Computed values

crystal; symmetry; case; functional; computed bandgap [eV]; lab value
Cd3Sc3As3SeS2; Cm, No. 8; -; DD-PBE0; 2.31; -
MnCoTe; F-43m; -; LDA+SOC; 0.00; -
Ta4Au; Fmmm; -; HSE; 0.00; -
MgZn2O3; P3m1, No. 156; +2% biaxial strain in the (0001) plane; HSE; 2.78; MgZn2O3 (alloy, P63mc): band gap = 3.99 eV (film, optical transmission)